Calculated properties

triclinic AgBrCl$_{3}$Ga (P1)
functional: DD-PBE0
calculated energy gap: 5.89 eV

trigonal CaLi$_{2}$Pb$_{2}$Y (P$\bar{3}$m1)
functional: HSE06
calculated energy gap: 0.00 eV

monoclinic C$_{4}$H$_{12}$Al$_{2}$B$_{12}$Cl$_{12}$ (P2$_{1}$/c), pressurized to 2 GPa
functional: LDA
calculated energy gap: 3.07 eV

tetragonal FeO$_{4}$Rb$_{3}$ (I4/mmm)
functional: HSE06
calculated energy gap: 1.20 eV

perovskite cadmium titanium oxide (Pnma)
functional: optPBE-vdW
calculated energy gap: 2.22 eV
experimental value: band gap = 2.8 eV (powder, diffuse reflectance)

orthorhombic C$_{12}$H$_{8}$O$_{4}$S$_{4}$ (C222$_{1}$), -2.4% biaxial strain parallel to (001)
functional: sX-LDA
calculated energy gap: 1.90 eV

orthorhombic AgCNS
functional: evGW0@r2SCAN
calculated energy gap: 4.05 eV
experimental value: AgCNS (C2/c): band gap = 3.4 eV (powder, nanostructure, diffuse reflectance)

rhombohedral Hg$_{3}$Te$_{7}$Zn$_{4}$ (R3m), -3% biaxial strain parallel to (0001)
functional: vdW-DF-cx
calculated energy gap: 0.00 eV